First-principles data

Crystal; Space group; System; measured; Method; Remark; Volume [Å³/atom]
NiPbO3; R-3; -; -; r2SCAN+rVV10; -; 14
WRu2Ga; P4/mmm; -; -; r2SCAN; -; 14
ordered KNaS0.5Se0.5; P4mm; -; -; HSE06; -; 27
ZrCoSi2; R-3m; -; -; PBEsol; -; 14
Pb2AlTaO6; Fm-3m; at 1.5 GPa; -; SevenNet-0 (machine-learned potential); -; 12
HfNb2N3; P-6m2; -; -; PBEsol; -; 11
V6WSn; Pm-3; -; -; HSE06; -; 14
V3WAl2C2; P3m1; -; -; PBEsol; -; 12
ZrTaMo2; Fm-3m; -; -; HSE06; -; 17
Al6P2AsSb3; P3m1; -; -; HISS; -; 25
ordered Cu3Sn0.5Ge0.5; P-6m2; -; -; r2SCAN+SOC; -; 13
Ta2NbWO6; R3; -; -; HSE06; -; 11
Cs2CdH4; I4/mmm; -; -; PET-MAD-S 1.6+D3(BJ) (machine-learned potential); -; 20
Cs2Ag2ZrS4; C222; -; -; r2SCAN; -; 30
InB3As2SbP; Pm; -; -; r2SCAN; -; 19
Ag2BiGaSe4; I-4; -; -; PBEsol; -; 27
LaCoNiAs2; I-4m2; -3% uniaxial strain along [001]; -; HSE06; doubtful; 18
Au2Al; Cmmm; -; -; r2SCAN; -; 17
SnHgTeSe; Cm; -; -; r2SCAN; -; 33
BaCu2Al; P63/mmc; -; -; HSE06; -; 24
Ba2SrCu3O6; C2/m; +2.4% (100) biaxial strain; -; r2SCAN; -; 15
LaCaSi4; P6/mmm; -; -; r2SCAN-L; -; 21
In2CoNiSb2; R3m; -0.5% (10-10) biaxial strain; -; N12; -; 19
Zn4SeS2Te; I-4; -; -; r2SCAN; -; 22
Fr2PdH6; Fm-3m; pressure: 3 GPa; -; optB86b-vdW; -; 18
YZnIn5; P4/mmm; -; -; PBEsol; -; 24
RbAuF6; R-3m; -; -; HSE06; -; 18
gold monochloride (AuCl); I41/amd; -1.5% (001) biaxial strain; -; r2SCAN; -; 25
CaIrSn; P4/nmm; +1.5% (001) biaxial strain; -; PET-OMat-S (machine-learned potential); -; 24
NiAs-type AlAs; P63/mmc; -; AlAs (F-43m): volume = 22.67 Å³/atom (diffraction); optB88-vdW; -; 19
Au2Sn; I4/mmm; -; -; mBEEF; -; 19
Ge7C; Amm2; -; -; r2SCAN+D3(BJ); -; 20